At the DFT (PBEsol) level, Ca2ZnO3 [Immm, #71] (same cell size and shape as Sr2ZnO3) shows a lowest optical phonon at the zone centre (negative if imaginary) of -169.0 cm⁻¹. According to PET-MAD-S 1.6 (machine-learned potential), Ca2Au3 [P-3m1, #164] has an elastic constant C44 of 5.56 GPa, a Poisson's ratio (Hill average) of 0.420, a longitudinal speed of sound in a polycrystal of 2.577 km/s, a transverse speed of sound in a polycrystal of 0.957 km/s and an elastic Debye temperature of 110.0 K. At the DFT (r2SCAN) level, FrCs5H2F4 [C2/m] shows a mean electronic relative permittivity of 2.493 and a long-wavelength refractive index (mean over directions) of 1.579. According to hybrid DFT (HSE06), Sr2OsH6 [Fm-3m, #225] has a computed band gap of 3.68 eV. According to r2SCAN+D3(BJ), ε-InSe (+3.38% [1-100]/[0001] shear strain) has a computed smallest direct gap of 0.819 eV. As measured, unstrained InSe (P-6m2) has a band gap of 1.31 eV (4 K, near-band-edge photoluminescence peak). At the AM05 level, AuScTe2 [I-42d, #122] shows a mean electron effective mass of 0.64 electron masses. At the DFT (r2SCAN) level, Cd5Se3Te2 [R3m] (+0.75% uniaxial strain along [0001]) shows an energy relative to the unstrained cell of 0.311 meV/atom and a uniaxial stress, positive in tension of 0.423 GPa. At the DFT (PBEsol) level, Al6PSb5 [P3m1, #156] shows an elastic constant C44 of 23.84 GPa, a Poisson's ratio (Hill average) of 0.278, a Vickers hardness (empirical estimate) of 4.473 GPa, a longitudinal speed of sound in a polycrystal of 4.899 km/s, a transverse speed of sound in a polycrystal of 2.715 km/s and an elastic Debye temperature of 297.9 K. At the hybrid DFT (HSE06) level, Heusler FeCo2Ge (ε = +2.4% along [110], all other strain components zero) shows a net magnetic moment of 1.50 μB per atom. In the lab, unstrained FeCo2Ge (Fm-3m) shows a saturation moment per atom of 1.39 μB (at 4.2 or 5 K). At the Stillinger-Weber (force field) level, zinc-blende ZnS [F-43m] (-1% biaxial strain in the (110) plane) shows an energy relative to the unstrained cell of 1.267 meV/atom and a mean in-plane stress, positive in tension of -1.071 GPa. According to r2SCAN+rVV10, MoNiGa [I4mm, #107] (same cell size and shape as TaNiGa) has a resistivity times mean free path, ρλ (in the basal plane) of 8.920 10⁻¹⁶ Ω m² and a resistivity times mean free path, ρλ (along c) of 14.89 10⁻¹⁶ Ω m². At the PET-OMAD-S (machine-learned potential) level, Ca2MgAu [Cmmm] shows a volume of 26.1 Å³ per atom. At the rMS-RPBEl level, CrFe2Pd2 [Fmmm, #69] (remark: doubtful) shows a net magnetic moment of 0.58 μB per atom. According to RS-DDH, BeZn4Se3Te2 [Imm2] (-1.5% uniaxial strain along [010], other dimensions held) has a computed band gap of 2.37 eV. At the r2SCAN+D3(BJ) level, Ge4S7Te [Pm, #6] shows a mean distance from the Ge site to its first shell of neighbours of 2.426 Å. According to r2SCAN+SOC, TaZr2Mo5 [I4/mmm, #139] has a volume of 17.3 Å³ per atom. According to DFT (PBEsol), NaLiSc2Se4 [I-4, #82] has a hole mass (harmonic mean over directions) of 2.850 m_e, a shear modulus (Hill average) of 5.63 GPa, a Young's modulus (Hill average) of 15.87 GPa, an elastic constant C11 of 39.93 GPa and an elastic constant C12 of 25.43 GPa. At the DFT-LDA level, TaWC [Cm, #8] shows a density of states within about 0.2 eV of the Fermi level of 0.374 states/eV per atom. At the GW (G0W0@r2SCAN) level, MnHfF6 [P-1] shows a computed band gap of 7.28 eV. At the MACE-MPA-0 (machine-learned potential) level, V5Pt [Cmmm] shows a volume of 13.7 Å³ per atom. At the r2SCAN+D4 level, Sr2ZnTeO6 [C2/m, #12] shows a formation energy of -2.28 eV per atom. At the hybrid DFT (HSE06) level, YHf2N3 [P-3m1, #164] ([0001] axis strained uniaxially by -1%) shows a computed band gap of 0.00 eV. According to DFT (PBEsol), Ba2ZrTiN4 [P4mm, #99] (ε_biax = -1.2% in the (001) plane) has a volume of 16.5 Å³ per atom. According to r2SCAN+SOC, W3N2 [R-3m, #166] has a volume of 11.3 Å³ per atom.